First-principles data

* CaZnF4 (I41/a, tetragonal): r2SCAN0 computed band gap Eg 9.0 eV
* Sr5CaAl2O8F2 (Fmm2, orthorhombic): DD-r2SCANH with spin-orbit coupling computed band gap Eg 7.8 eV
* Sr9Dy4Ga2O18 (P-3c1, trigonal): HSE06 (remark: 4f levels left out) computed band gap Eg 5.0 eV
* KMnCrF6 (F-43m): r2SCAN+U computed band gap Eg 3.1 eV
* TlAuSe (Cmcm): HSE06 computed band gap Eg 0.9 eV
* Mn3ScAl4O12 (Im-3, cubic): r2SCAN+U computed band gap Eg 3.0 eV
* La2AgIn3 (P3m1): r²SCAN computed band gap Eg 0.0 eV
* CsK4Br5 (Immm, orthorhombic): r2SCAN+rVV10 computed band gap Eg 4.9 eV
* MoAl5 (R-3c, rhombohedral): GGA-PBE computed band gap Eg 0.0 eV
* WNCl2 (Cmcm, orthorhombic), treated as non-magnetic: r2SCAN+U+rVV10 computed band gap Eg 0.0 eV
* Bi2WO6 (bismuth tungstate) (Aea2, orthorhombic): HSE06 computed band gap Eg 3.3 eV
* LiMgNbVO4 (Pnma): r²SCAN computed band gap Eg 0.0 eV
* ZrSiO4 (R-3m): r2SCAN+D4 computed band gap Eg 5.3 eV; vs observed: ZrSiO4 (I41/amd): band gap = 7.1 eV (estimate from synchrotron-excited luminescence spectra)
* scheelite-type barium molybdate: HSE06 computed band gap Eg 5.6 eV; vs observed: band gap = 4.43 eV (Urbach fit of absorption edge)
* Li2SrCrN3 (Pbca, orthorhombic): HSE06 computed band gap Eg 2.3 eV
* Tl2PtI5Cl (Pc, monoclinic): HSE06 computed band gap Eg 1.4 eV
* NaOCN (sodium cyanate) (R3m, rhombohedral): HSE06 computed band gap Eg 6.0 eV
* Sr2Cu(OH)6 (P21/c): HSE06 computed band gap Eg 4.4 eV
* NaLuW2O8 (sodium lutetium tungstate) (P2, monoclinic): DD-r2SCANH with spin-orbit coupling computed band gap Eg 5.8 eV
* Ba(OH)2·H2O (Pmc21, orthorhombic): HSE06 computed band gap Eg 6.1 eV
* BiO2 (bismuth dioxide) (C2/c, monoclinic): DD-r2SCANH with spin-orbit coupling computed band gap Eg 2.7 eV; vs observed: optical gap = 2.0 eV (monoclinic, powder, UV-Vis diffuse reflectance)
* B3 lithium chloride: r2SCAN0 computed band gap Eg 8.5 eV; vs observed: LiCl (NaCl structure, Fm-3m): band gap = 9.5 eV (approximate value)
* MgAl2Te2Br2 (P3m1, trigonal): HSE06 computed band gap Eg 2.4 eV
* Y3Rh8B6 (Fmmm): r²SCAN computed band gap Eg 0.0 eV